Simulation summary

* CuAuGa2O4 (P-6m2): HSE06 hybrid DFT calculated band gap 1.5 eV
* RbTcH2Cl8 (P-1): HSE06 hybrid DFT calculated band gap 0.7 eV
* ScHf2Zn3 (P4/mmm): r2SCAN meta-GGA calculated band gap 0.0 eV
* KCuAu2S2 (C2/m): HSE06 hybrid DFT calculated band gap 1.8 eV
* iron orthotantalate (Cmm2): HSE06 hybrid DFT calculated band gap 3.4 eV
* RbIF4 (C2/c): HSE06 hybrid DFT calculated band gap 4.6 eV
* lithium scandium bromide (C2): HSE06 hybrid DFT calculated band gap 4.5 eV
* MoN2 (P63/mmc): HSE06 hybrid DFT calculated band gap 1.6 eV
* Cs2Mg3ScF12 (R-3m): HSE06 hybrid DFT calculated band gap 0.0 eV
* Cs2(SH)Cl (P4/nmm): HSE06 hybrid DFT calculated band gap 5.0 eV
* Cu2CdSiS4 (I-42m): HSE06 hybrid DFT calculated band gap 2.3 eV [measured: Cu2CdSiS4 (Pmn21): optical gap = 2.52 eV (at an unstated temperature, by diffuse reflectance spectroscopy)]
* NaTl2Ni2F7 (I4/mmm): HSE06 hybrid DFT calculated band gap 4.8 eV
* C15 CaIr2 (Fd-3m): HSE06 hybrid DFT calculated band gap 0.0 eV [measured: band gap = 0 eV (a metal, no gap)]
* BaZnIn (C2/m): r2SCAN meta-GGA calculated band gap 0.0 eV
* KNaGeF6 (Pnma): HSE06 hybrid DFT calculated band gap 8.6 eV
* PdSc6Se3S2 (C2/m): r2SCAN meta-GGA calculated band gap 0.0 eV
* K2BaFeO4 (I-4): HSE06 hybrid DFT calculated band gap 3.1 eV
* Ca2Ir2Zn3 (C2/m): r2SCAN meta-GGA calculated band gap 0.0 eV
* ordered BaTe0.5Se0.5 (Pmmn): HSE06 hybrid DFT calculated band gap 2.4 eV
* KTl2UBr8 (P2/m): r²SCAN+rVV10 calculated band gap 0.9 eV
* C20H22Ag2F12O4S4 (P-1): HSE06 hybrid DFT calculated band gap 3.7 eV
* CuNbF6 (R-3): HSE06 hybrid DFT calculated band gap 1.9 eV
* SrFePdAs2 (I-4m2): HSE06 hybrid DFT calculated band gap 0.0 eV
* SrPdTeO6 (P312): HSE06 hybrid DFT calculated band gap 3.4 eV
* Fr2TlVF6 (R-3m): HSE06 hybrid DFT calculated band gap 3.7 eV
* RbCeTe4 (P4/nbm): HSE06 hybrid DFT calculated band gap 1.0 eV
* Ba2N2Te (C2/c): HSE06 hybrid DFT calculated band gap 1.3 eV
* HgZn2Br6 (C2/c): r²SCAN+rVV10 calculated band gap 2.4 eV
* Sr13Y6F43 (R3): r2SCAN meta-GGA calculated band gap 0.8 eV
* Sr2CaWO6 (Pmmn): HSE06 hybrid DFT calculated band gap 4.3 eV [measured: Sr2CaWO6 (double perovskite, P21/c): band gap = 3.51 eV (powder, optical gap quoted from earlier work)]
* KGe2Se4 (Cm): HSE06 hybrid DFT calculated band gap 2.3 eV
* C16H4F8S4 (P21/c): r²SCAN+rVV10 calculated band gap 1.4 eV